DFT (PBEsol) run on AlB2-type HfB2 (P6/mmm), at 8 GPa finished: lowest Γ-point phonon frequency excluding acoustic modes (imaginary reported as negative) = 469.3 cm^-1
DFT (PBE) run on CdZrCSe (P3m1) finished: lowest Γ-point phonon frequency excluding acoustic modes (imaginary reported as negative) = 71.97 cm^-1
DFT (r2SCAN) run on Mg2CdZn3O6 (Cm) finished: lowest Γ-point phonon frequency excluding acoustic modes (imaginary reported as negative) = 61.42 cm^-1, orientationally averaged electronic relative permittivity εr,∞ = 3.878, direction-averaged n(0) = 1.969
MACE-MPA-0 (machine-learned potential) run on GaAlCO (P3m1) (remark: doubtful: it relaxed to a cell whose proportions differ from the given one's by over 8%) finished: lowest Γ-point phonon frequency excluding acoustic modes (imaginary reported as negative) = 131.9 cm^-1
MACE-MPA-0 (machine-learned potential) run on Y2PCl3 (P4/mmm) finished: lowest Γ-point phonon frequency excluding acoustic modes (imaginary reported as negative) = 29.36 cm^-1
SevenNet-l3i5 (machine-learned potential) run on SrMg2F6 (P-3m1) finished: lowest Γ-point phonon frequency excluding acoustic modes (imaginary reported as negative) = -82.37 cm^-1
PET-OMat-S+D3(BJ) (machine-learned potential) run on Mo4SSe4Te3 (P3m1), (0001)-plane biaxial strain: +3%, cell clamped out of plane finished: lowest Γ-point phonon frequency excluding acoustic modes (imaginary reported as negative) = 14.69 cm^-1
DFT (PBEsol) run on ThHg2 (P6_3/mmc), (10-10)-plane biaxial strain: -3.6%, cell clamped out of plane finished: lowest Γ-point phonon frequency excluding acoustic modes (imaginary reported as negative) = 59.80 cm^-1
vdW-DF-cx run on YPbPTe (P4/mmm) finished: lowest Γ-point phonon frequency excluding acoustic modes (imaginary reported as negative) = -52.12 cm^-1
PET-OMat-S (machine-learned potential) run on PdPt2Ni2 (Imm2) finished: lowest Γ-point phonon frequency excluding acoustic modes (imaginary reported as negative) = 68.25 cm^-1
MACE-MPA-0+D3(BJ) (machine-learned potential) run on orthorhombic ZnSb (Pbca), +1% uniaxial strain along [100] finished: lowest Γ-point phonon frequency excluding acoustic modes (imaginary reported as negative) = 32.61 cm^-1
PET-OMat-S (machine-learned potential) run on Mg6AuSb (Amm2) finished: lowest Γ-point phonon frequency excluding acoustic modes (imaginary reported as negative) = 41.65 cm^-1
DFT (PBEsol) run on TaGe2 (I4/mmm), under uniaxial strain of +2% in the [100] direction finished: lowest Γ-point phonon frequency excluding acoustic modes (imaginary reported as negative) = 164.6 cm^-1
DFT (PBEsol) run on TlInS2-II, +2.25% [0001]/[11-20] shear strain finished: lowest Γ-point phonon frequency excluding acoustic modes (imaginary reported as negative) = 41.81 cm^-1
PET-MAD-S 1.6+D3(BJ) (machine-learned potential) run on GeMoN2F4 (Amm2) finished: lowest Γ-point phonon frequency excluding acoustic modes (imaginary reported as negative) = 63.13 cm^-1
MACE-MPA-0 (machine-learned potential) run on Mg4ZnSe5 (C2/m) finished: lowest Γ-point phonon frequency excluding acoustic modes (imaginary reported as negative) = 55.18 cm^-1
DFT (PBE) run on cristobalite-type AlPO4 (I-4) finished: lowest Γ-point phonon frequency excluding acoustic modes (imaginary reported as negative) = 110.2 cm^-1, orientationally averaged electronic relative permittivity εr,∞ = 2.132, direction-averaged n(0) = 1.460, Δn (ne − no) = 0.003; vs experiment: AlPO4 (P3221): electronic permittivity = 2.32 (in the basal plane, optical value quoted from Weber's handbook); AlPO4 (berlinite, P3121): refractive index = 1.524 (at 589 nm)
PET-OMat-S (machine-learned potential) run on AgInSn2 (P-3m1) finished: lowest Γ-point phonon frequency excluding acoustic modes (imaginary reported as negative) = 30.52 cm^-1
DFT (LDA) run on β-SnSe, ε_biax = -2% in the (010) plane finished: lowest Γ-point phonon frequency excluding acoustic modes (imaginary reported as negative) = 31.77 cm^-1
DFT (PBEsol) run on AuCuSbBi (P3m1) finished: lowest Γ-point phonon frequency excluding acoustic modes (imaginary reported as negative) = 70.30 cm^-1
DFT (r2SCAN) run on AlGaO3 (R3c) finished: lowest Γ-point phonon frequency excluding acoustic modes (imaginary reported as negative) = 196.1 cm^-1, orientationally averaged electronic relative permittivity εr,∞ = 3.524, direction-averaged n(0) = 1.877, Δn (ne − no) = -0.026
DFT (PBEsol) run on Mg2GeSiN4 (I-4), at 5 GPa finished: lowest Γ-point phonon frequency excluding acoustic modes (imaginary reported as negative) = 269.8 cm^-1, orientationally averaged electronic relative permittivity εr,∞ = 4.707, direction-averaged n(0) = 2.170, Δn (ne − no) = 0.085
r2SCAN+D3(BJ)-ATM run on fluorite-type SrCl2 finished: lowest Γ-point phonon frequency excluding acoustic modes (imaginary reported as negative) = 143.9 cm^-1, orientationally averaged electronic relative permittivity εr,∞ = 2.788; vs experiment: electronic permittivity = 2.86 (Lorentz-oscillator analysis of infrared reflectivity)
PET-MAD-S 1.6 (machine-learned potential) run on Ge3Sb4 (P31c) finished: lowest Γ-point phonon frequency excluding acoustic modes (imaginary reported as negative) = 23.43 cm^-1